Calculated properties

PBE gives substitutional O on the N site (O_N) (next to 3 Si) in rhombohedral Ge3 N8 Si3 (space group R3) (1 in every 16 substituted) (remark: doubtful: it includes the strain energy of another functional's geometry) a substitution energy of 0.29 eV.
PBE+D3(BJ) gives substitutional F on the S site (F_S) in hexagonal Mo1 O2 S2 W1 (space group P-6m2) (1 in every 8 substituted) (remark: doubtful: the average over energy may be far from the value at the Fermi level itself, and can even change the other way) a density of states within about 0.4 eV of the Fermi level of 0.155 states/eV per atom.
SevenNet-l3i5 (machine-learned potential) gives a 2D sheet of 1T-chromium ditelluride (1L nanosheet) (remark: doubtful: it includes the strain energy of another functional's geometry) an energy of formation of -0.21 eV per atom.
MACE-MPA-0 (machine-learned potential) predicts that cubic Cd (cadmium metal) (space group Fm-3m) has an elastic constant C11 of 49.30 GPa, an elastic constant C12 of 26.03 GPa and an elastic constant C44 of -6.27 GPa.
PBEsol gives a neutral Te-on-Bi antisite in a sheet of MnBi2Te4 (28-atom cell) (remark: doubtful) an ionization potential of 4.74 eV.
MACE-MPA-0 (machine-learned potential) predicts that Y3SbP2 (space group Immm) has a volume of 25.1 Å³ per atom.
PBEsol predicts that the (001) surface of HfGeO4 (space group I41/a) (5.2 Å film) has a calculated smallest direct gap of 3.688 eV.
PBE predicts that trigonal Ga1 In2 P2 Sb1 (space group P3m1) has an energy of formation of -0.13 eV per atom.
r2SCAN predicts that tetragonal Al1 N2 Sc1 (space group P4/mmm) has a volume of 10.1 Å³ per atom.
PBEsol gives substitutional Ga on the Si site (Ga_Si) in hexagonal C2 Si1 W1 (space group P6₃mc) (1 in every 8 substituted) a density of states within about 0.4 eV of the Fermi level of 0.359 states/eV per atom.
revPBE gives a (010)-oriented monoclinic Au2 Ba1 O4 Pb1 surface (space group C2/m) (t_film = 9.5 Å) (remark: doubtful: it includes the strain energy of another functional's geometry) a surface energy of 0.34 J/m².
WC gives monoclinic Co1 Ir1 Pt6 Si8 (space group Cm) (remark: doubtful: it includes the strain energy of another functional's geometry) an energy of formation of -0.73 eV per atom.
WC predicts that a (001)-oriented monoclinic Ge1 N2 O1 Si1 surface (space group P2₁) (t_film = 9.6 Å) (remark: doubtful: it includes the strain energy of another functional's geometry) has a surface energy of 1.57 J/m².
In the lab, BaSi2 (Pnma) shows a formation enthalpy of -36.6 kcal/mol (298 K). PET-MAD-S 1.6 (machine-learned potential) predicts that SrSi2-type barium disilicide has an energy of formation of -0.44 eV per atom.
PBEsol gives a (001)-oriented scrutinyite-type stannic oxide surface (t_film = 10.5 Å) a surface energy of 1.56 J/m².
HSE06@PBE predicts that a (11-20)-oriented trigonal Cd1 Hg1 S2 surface (space group P3m1) (t_film = 4.2 Å) has an ionization potential of 6.51 eV.
Experimentally, bulk Hf3S5Se (alloy, P-3m1) has a band gap of 1.73 eV (300 K, optical absorption edge). PBEsol predicts that a sheet of Hf3S5Se (space group R3) (3 layers) has a calculated band gap of 0.98 eV.
PBE+rVV10L predicts that a thin (100)-oriented layer of Bi1 K1 Mg1 (ca. 7 Å thick, in the ordered crystal's own setting, outermost K sites occupied by Hg) has a density of states within about 0.2 eV of the Fermi level of 0.693 states/eV per atom.
HSE06@PBE gives the (110) surface of 3C-SiC (space group F-43m) (4.7 Å film, hydrogen-capped) an ionization potential of 5.87 eV.
LDA gives substitutional Zr on the Ti site (Zr_Ti) (6-fold site) in hexagonal C2 Ge1 Ti3 (space group P6₃/mmc) (1 in every 24 substituted) a density of states within about 0.4 eV of the Fermi level of 0.304 states/eV per atom.
r2SCAN gives substitutional O on the N site (O_N) (next to 1 Hf and 5 Ti) in orthorhombic Hf1 N4 Ti3 (space group Cmmm) (dopant: O, 25%) a lattice constant a of 6.121 Å, a lattice constant b of 8.662 Å, a lattice constant c of 3.082 Å, a mean distance from the doped site to its 6 nearest neighbours of 2.266 Å and a change in volume per atom of 1.295 %.
HSE06@PBE gives a (11-20)-oriented rhombohedral Ge1 Se1 Sn1 Te1 surface (space group R3m) (t_film = 8.4 Å) an ionization potential of 5.07 eV.
PBE+D3(BJ) gives Nb substituting for Mo in TaMoS3Se (space group P3m1) (1 in 4) a density of states within about 0.4 eV of the Fermi level of 0.445 states/eV per atom.
When In (I4/mmm) is measured, the mean surface energy is 0.63 J/m² (generally measured just below the melting point). PBEsol predicts that a (111) slab of cubic In (indium) (space group Im-3m) (t_film = 14.3 Å) (remark: doubtful: it includes the strain energy of another functional's geometry) has a surface energy of 0.44 J/m².